First-principles data

We ran GGA-PBEsol on powellite (CaMoO4) (+3% biaxial strain parallel to (110)) and found that its atomic volume is 13.2 Å3/atom. Experimentally, unstrained CaMoO4 (I41/a) has a volume of 12.99 Å³/atom (298 K, diffraction).
We ran r²SCAN on orthorhombic W10CuAg (No. 71) and found that its atomic volume is 15.8 Å3/atom.
We ran HSE on orthorhombic Sc4AsSe3 (No. 65) and found that its atomic volume is 20.3 Å3/atom.
We ran GGA-PBEsol on MgCd2Zn2S5 (R3m) and found that its atomic volume is 22.0 Å3/atom.